Simulation summary

1. Nb-V-Pd compound NbV₃Pd₈ (C2/m): r2SCAN meta-GGA bulk modulus 212 GPa
2. sodium magnesium antimonide (NaMgSb) (F-43m): DFT (PBEsol) bulk modulus 34 GPa
3. magnesium cadmium mercury sulfide (MgCdHgS₃) (Cm): r2SCAN meta-GGA bulk modulus 60 GPa
4. ordered Nb₂Te₀.₂₅S₀.₇₅ (I4mm): rVV10 bulk modulus 72 GPa
5. PbZnSeTe (Cc): DFT (PBEsol) bulk modulus 34 GPa
6. MgInP (P3m1): PET-OMat-S (machine-learned potential) bulk modulus 38 GPa
7. potassium scandium telluride (KScTe₂) (P6₃/mmc): DFT (PBEsol) bulk modulus 33 GPa
8. Nb-Ir-Pt compound Nb₂Ir₃Pt₃ (Fmmm): DFT (PBEsol) bulk modulus 313 GPa
9. ZrRhPt (P63/mmc): HSE12s bulk modulus 216 GPa
10. tungsten niobium carbide (WNb₂C₃) (Amm2): PET-OMat-S (machine-learned potential) bulk modulus 308 GPa
11. ordered Cd₀.₂₅Zn₀.₇₅S₀.₇₅Se₀.₂₅ (R3m): DFT (PBEsol) bulk modulus 70 GPa
12. platinum tin selenide (PtSn₂Se₆) (R-3): rVV10 bulk modulus 38 GPa
13. yttrium antimonide (Y₂Sb) (P4/nmm): HSE06 hybrid DFT bulk modulus 65 GPa
14. w-BN: DFT (PBEsol) bulk modulus 387 GPa [experimental value: bulk modulus 375 GPa (synchrotron powder diffraction in a diamond anvil cell to 66 GPa)]
15. lithium strontium titanium oxide (Li₂SrTiO₄) (I-42m): BEEF-vdW bulk modulus 75 GPa
16. Mo-In compound Mo₃In (Pm-3n): DFT (PBEsol) bulk modulus 228 GPa